First-principles data

formula & symmetry & system & method & remark & result & measured \\
\hline
Er1 In1 O3 & P6_3cm, No. 185 & - & r²SCAN+rVV10 & - & bulk modulus 170 GPa & - \\
copper germanide (Cu3Ge) & P6_3/mmc, No. 194 & (10-10)-oriented surface & RPBE & - & adsorption energy of H by RPBE -0.10 eV & - \\
Li1 P1 Sn1 & P6_3mc, No. 186 & - & r²SCAN+rVV10 & - & density 3.65 g/cm³; energy above competing phases 100 meV/atom; cohesive energy 3.19 eV/atom & - \\
Zn2Sn2SbP3 & C2 & - & G0W0 with spin-orbit coupling & - & theoretical band gap 1.02 eV & - \\
hexagonal La2O2S & P-3m1 & - & hybrid DFT (HSE06) & - & theoretical band gap 4.11 eV & - \\
indium vanadate (InVO4) & Cmcm, No. 63 & element: Cu & hybrid DFT (HSE06) & - & mean binding energy of Cu in the voids -0.80 eV; swelling on filling with Cu 3.2 %; theoretical band gap once filled with Cu 1.96 eV & - \\
Hf3PSe3 & I4132 & - & r²SCAN+rVV10 & - & net moment 0.00 μB/atom & - \\
HfS2 & P-3m1 & - & DFT (r2SCAN) & - & theoretical least direct gap 2.29 eV; theoretical band gap with spin-orbit coupling 1.51 eV & band gap = 2.0 eV (1T layered) \\
O2 Ti5(001) surface & C2/c, No. 15 & - & DFT (r2SCAN) & - & surface energy 2.22 J/m2 & - \\
BiOS & I4/mmm & (102) surface & r²SCAN+rVV10 & - & surface energy 0.66 J/m2 & - \\
cadmium pyrovanadate (Cd2V2O7) & Fd-3m, No. 227 & (110)-oriented surface & DFT (r2SCAN) & perhaps lowered by a distortion & surface energy 0.88 J/m2 & - \\
YPd2Ga & Pnma & - & DFT (r2SCAN) & - & energy of formation -0.92 eV/atom & - \\
As1 In1 O3 & R3m, No. 160 & - & hybrid DFT (HSE06) & - & net moment 0.00 μB/atom & - \\
Cu4 F12 Sr1 & C2/m, No. 12 & - & r²SCAN+U & - & largest atomic moment 1.15 μB; magnetisation 0.00 T; lead of parallel spins over the best other order -92 meV per magnetic atom & - \\
F48 In7 Ir1 Sc8 & R-3, No. 148 & - & DFT (r2SCAN) & - & density 3.92 g/cm³; energy above competing phases 4 meV/atom; cohesive energy 4.98 eV/atom & - \\
ScMg3 & Fm-3m & - & DFT (r2SCAN) & - & energy of formation -0.03 eV/atom & - \\
Dy1 Hf4 N6 & Cmcm, No. 63 & - & DFT (r2SCAN) & - & energy of formation -1.98 eV/atom & - \\
Bi12 Co1 In3 O28 & C2, No. 5 & - & DFT (r2SCAN) & - & shear modulus 51 GPa; Young's modulus 132 GPa & - \\
Ni3 Sm1 Zn9 & C2/m, No. 12 & - & DFT (r2SCAN) & 4f moments left out & net moment 0.00 μB/atom & - \\
wolframite-type scandium tantalate & - & Zr_Ta center & the study of a defect (r²SCAN, along one configuration coordinate) & - & width of the defect's emission band at half its height, at 300 K 0.67 eV; defect's Huang-Rhys factor 20.6 & - \\
Ba24Zr5WO36 & P-3 & - & DFT (r2SCAN) & - & shear modulus 33 GPa; Young's modulus 88 GPa & - \\
Ge1 Lu1 Ta1 & P4/nmm, No. 129 & - & DFT (r2SCAN) & - & mean energy of a set of vacancies 2.59 eV & - \\
Au5 Ge3 La2(120) surface & Ibam, No. 72 & - & DFT (r2SCAN) & - & adsorption energy of H by r2SCAN -0.34 eV; adsorption energy of OOH by r2SCAN 2.255 eV; adsorption energy of H less that of OOH by r2SCAN -2.59 eV & - \\
Br23 Cl1 H32 N8 Te4 & P4mm, No. 99 & - & HSE06+D3 & - & volume 17.3 Å³/atom & - \\
Li1 Rh2 Si2(111) surface & P4/mbm, No. 127 & - & DFT-PBEsol & - & surface energy 1.64 J/m2 & - \\
LiNbWO6 & R3 & - & DFT (r2SCAN) & - & volume 11.7 Å³/atom & LiNbWO6 (P-421m): volume = 11.29 Å³/atom (diffraction) \\
calcium magnesium silicide (CaMgSi) & Pnma, No. 62 & - & DFT-PBEsol & - & bulk modulus 53 GPa & - \\
N1 Zr3(10-13) surface & P6_3/mmc, No. 194 & - & DFT (r2SCAN) & - & surface energy 1.77 J/m2 & - \\
Sb1 Si1 Zr1 & P4/nmm, No. 129 & - & DFT (r2SCAN) & - & mean surface energy of the equilibrium shape 1.10 J/m²; share of the equilibrium shape on its main form of face 31 %; flatness of the equilibrium shape 1.286; elongation of the equilibrium shape 1; sphericity of the equilibrium shape 0.94; formation energy of a 5 nm particle -0.454 eV per atom & - \\
Nb3 Tc2 & P4/mmm, No. 123 & - & DFT (r2SCAN) & - & elongation of the equilibrium shape 1; flatness of the equilibrium shape 1; share of the equilibrium shape on its main form of face 36 %; mean surface energy of the equilibrium shape 2.869 J/m²; formation energy of a 5 nm particle 0.025 eV per atom; sphericity of the equilibrium shape 0.96 & - \\
Sr4Mg3Al5 & P63/mmc & (0001) surface & RPBE & - & adsorption energy of H by RPBE -0.18 eV & - \\
Ba1 F4 Fe1 & Cmc2_1, No. 36 & - & hybrid DFT (HSE06) & - & theoretical least direct gap 4.01 eV; theoretical band gap with spin-orbit coupling 3.99 eV & - \\